Simulation summary

SnSi8C (R3m, rhombohedral) (at 3 gigapascals) was studied in DFT-r2SCAN, where its atomic volume equals 18.8 Å3/atom. Within DFT-PBEsol, Ag2MnSnS4 (I-4) is found to have an atomic volume of 22.5 Å3/atom. Within DFT-r2SCAN, BaVO2H (P4/mmm, tetragonal) is found to have an atomic volume of 12.5 Å3/atom. Within DFT-r2SCAN, CoNi5Si3 (Amm2, orthorhombic) is found to have an atomic volume of 10.6 Å3/atom. Ba2BiSbO6 (R-3, rhombohedral) (+0.5% (0001) biaxial strain) was studied in DFT-HSE06, where its atomic volume equals 15.7 Å3/atom. When unstrained Ba2BiSbO6 (R-3) is measured, the volume is 15.66 Å³/atom (diffraction). C4H7BrINTe2 (Cc, monoclinic) was studied in DFT-HSE06, where its atomic volume equals 18.5 Å3/atom. Within DFT-HSE06, ScAsS4 (I-4, tetragonal) (remark: doubtful: it relaxed to a cell whose proportions differ from the given one's by over 8%) is found to have an atomic volume of 27.2 Å3/atom. Ti6CuTe2 (P-62m, hexagonal) was studied in DFT-HSE06, where its atomic volume equals 17.4 Å3/atom. Within SevenNet-0 (machine-learned potential), ordered Cd0.25Mg0.75S0.625Te0.375 (P3m1, trigonal) (+1% (0001) biaxial strain) is found to have an atomic volume of 28.0 Å3/atom. Within DFT-PBEsol, Ta2Cr3Ni (R-3m, rhombohedral) is found to have an atomic volume of 13.1 Å3/atom. SrPbZnSb2 (Cmc21, orthorhombic) was studied in DFT-PBEsol, where its atomic volume equals 29.3 Å3/atom. Within EAM (force field), FePt6Ni (P4/mmm, tetragonal) (-1% (001) biaxial strain) is found to have an atomic volume of 13.8 Å3/atom.